Crystal, Symmetry, System, experimental value, Method, Remark, Result
ordered Sn0.25Ge0.75, "P-6m2, #187", -, -, MACE-MPA-0 (machine-learned potential), -, lowest zone-centre optic mode frequency (negative when imaginary) 38.20 cm^-1
Ca2AsBr, P-6m2, -, -, optB88-vdW, without LO-TO splitting, highest Γ-point phonon frequency 212 cm^-1
NiAs-type PtSb, -, "+2% biaxial strain in (0001), no Poisson relaxation", -, DFT-PBE, -, density of states N(E) averaged over approximately EF ± 0.2 eV 0.491 states/eV per atom; average Fermi velocity 7.624 10⁵ m/s; energy relative to the unstrained structure 13.11 meV atom⁻¹; average in-plane stress (tensile positive) 4.690 GPa
Li2HfWO6, "R3, #146", "uniaxial [0001] strain of -4.5%, laterally clamped", -, DFT-PBE, -, nearest-neighbor distance averaged over all atoms 1.944 Å; d_min(Li–first shell) 1.969 Å; d_max from Li to its first coordination shell 2.232 Å
P2O2S, "I4/mmm, #139", -, -, MACE-MPA-0 (machine-learned potential), without LO-TO splitting, highest Γ-point phonon frequency 398 cm^-1
MgZnSn2O6, "R3, #146", "(0001) biaxial strain, ε = +2%", -, rigid-ion Morse (force field), -, average volume per atom 11.6 Å³/atom
Sc2YN3, "Immm, #71", -, -, MACE-MPA-0 (machine-learned potential), -, E_f -1.84 eV per atom
tetragonal PbTiO3, P4mm, -1.5% uniaxial strain along [001], "unstrained PbTiO3 (P4mm): electronic permittivity 6.25, refractive index 2.668 (ceramic, at 633 nm, 300 K, ellipsometry)", DFT-PBE, -, "lowest zone-centre optic mode frequency (negative when imaginary) 95.65 cm^-1; relative permittivity εr (electronic contribution, averaged over directions) 6.228; orientationally averaged refractive index in the long-wavelength limit 2.496; birefringence Δn (ne − no) -0.074"
HfNbCl6, "Fm-3m, #225", -, -, SevenNet-0 (machine-learned potential), -, bulk modulus B0 36 GPa
Hf2GeSiO8, "Pm, #6", -, -, DFT-PBEsol, -, average volume per atom 10.5 Å³/atom
In2SeS, -, sheet, -, DFT-PBE, -, calculated energy gap 1.47 eV
Ba2OCl2, "Ibam, #72", -, -, DFT-r2SCAN, -, lowest zone-centre optic mode frequency (negative when imaginary) 67.84 cm^-1
BaMoS4, I41/a, -, -, DFT-PBEsol, without LO-TO splitting, highest Γ-point phonon frequency 492 cm^-1
BaAg2S2, "P-3m1, #164", -, -, DFT-r2SCAN, -, "calculated direct gap Eg,dir 1.297 eV"
Zr4CrC2N3, I4/mmm, on the lattice of Zr4TiC2N3, -, SCAN, -, calculated energy gap 0.00 eV
CdZn2SSe2, Cm, -, -, HSE06@PBE, -, calculated energy gap 1.87 eV